Simulation summary

compound & space group & measured & method & remark & volume [Å³/atom] \\
\hline
TeSe$_5$ & P1 & - & PBE+D3(BJ) & - & 25.7 \\
CsCd$_4$As$_3$ & R$\bar{3}$m & CsCd4As3 (P4/mmm): volume 27.29 Å³/atom (200 K, diffraction) & GGA-PBEsol & - & 27.3 \\
Ag$_2$Al$_3$ & P$\bar{3}$m1 & - & GGA-PBE & - & 18.2 \\
BiSbS$_3$ & R3m & - & PET-OMat-S+D3(BJ) (machine-learned potential) & - & 24.7 \\
SnGe$_4$STe$_4$ & R3m & - & PET-OMat-S (machine-learned potential) & - & 27.9 \\
Cu$_2$CoO$_3$ & Pmmn & volume 9.98 Å³/atom (diffraction) & GGA-PBE & not the ground state & 11.1 \\
V$_2$FeCo$_5$N$_2$ & Fmmm & - & GGA-PBEsol & - & 10.2 \\
TaAs & I4$_1$md & - & MACE-MPA-0+D3(BJ) (machine-learned potential) & - & 17.0 \\